DFT results

[PET-OMat-S (machine-learned potential)] Co2AgPd2Si5 (P4mm): cell volume per atom = 14 Å^3/atom
[GGA-PBEsol] rhombohedral CrTiCAs (R3m): cell volume per atom = 12 Å^3/atom
[GGA-PBE] tetragonal Fe3Co3Ga2C (P4mm): cell volume per atom = 11 Å^3/atom
[GGA-PBEsol] WHf2SiO8 (P3m1): cell volume per atom = 25 Å^3/atom
[PET-MAD-S 1.6 (machine-learned potential)] G-phase Zr6Co7Al16, +0.5% strain applied along the [001] axis: cell volume per atom = 15 Å^3/atom
[GGA-PBEsol] tetragonal CsCo2As2 (I4/mmm): cell volume per atom = 21 Å^3/atom
[PET-MAD-S 1.6 (machine-learned potential)] tetragonal PbSn4Se5 (I4/mmm), (001) biaxial strain, ε = +2.4%: cell volume per atom = 29 Å^3/atom
[PET-OMat-S (machine-learned potential)] tetragonal CaZnSn2 (P4/mmm): cell volume per atom = 25 Å^3/atom
[r2SCAN meta-GGA] cubic Sr2CaMoO6 (Fm-3m): cell volume per atom = 14 Å^3/atom [experimental value: Sr2CaMoO6 (P21/c): volume 13.79 Å³/atom (diffraction)]
[DFT-LDA] wurtzite gallium arsenide, (0001) biaxial strain, ε = +2.4%: cell volume per atom = 23 Å^3/atom [experimental value: unstrained GaAs (F-43m): volume 22.59 Å³/atom (diffraction)]
[SevenNet-0 (machine-learned potential)] PrRu3B2 (P6/mmm): cell volume per atom = 14 Å^3/atom [experimental value: volume 13.38 Å³/atom (diffraction)]
[MACE-MPA-0 (machine-learned potential)] CuAu-ordered InGaP2: cell volume per atom = 24 Å^3/atom
[GGA-PBEsol] rhombohedral yttrium orthoaluminate (R-3c): cell volume per atom = 10 Å^3/atom [experimental value: YAlO3 (P63/mmc): volume 12.34 Å³/atom (diffraction)]
[GGA-PBE] trigonal SiGe3 (P3m1), (0001) biaxial strain, ε = +2%: cell volume per atom = 24 Å^3/atom
[rev-vdW-DF2] rhombohedral NbSi4CGe4 (R3m): cell volume per atom = 19 Å^3/atom
[CHGNet 0.3.0 (machine-learned potential)] CsCl-type zirconium cobalt: cell volume per atom = 16 Å^3/atom [experimental value: volume 16.09 Å³/atom (diffraction)]
[DFT-LDA] cubic TiNbCl6 (Fm-3m), at p = 1 GPa: cell volume per atom = 26 Å^3/atom
[GGA-PBEsol] ZrTaNbN3 (Amm2): cell volume per atom = 11 Å^3/atom
[GGA-PBE] orthorhombic RuNiCu2Al4 (Pmmm): cell volume per atom = 13 Å^3/atom
[GGA-PBE] triclinic Hf3ZrO8 (P1): cell volume per atom = 11 Å^3/atom
[PBE+D3(BJ)] WSSe (Pm), -2.4% biaxial strain in the (001) plane: cell volume per atom = 18 Å^3/atom
[DFT-LDA] alpha-quartz germanium dioxide: cell volume per atom = 12 Å^3/atom [experimental value: volume 13.53 Å³/atom (diffraction)]
[AM05] monoclinic MgHg2Zn2O5 (C2/m): cell volume per atom = 12 Å^3/atom
[r2SCAN meta-GGA] tetragonal LiPdGa2 (P4/mmm), P4/mmm atomic arrangement with 67% mixed pairs: cell volume per atom = 14 Å^3/atom [experimental value: LiPdGa2 (Fm-3m): volume 13.87 Å³/atom (diffraction)]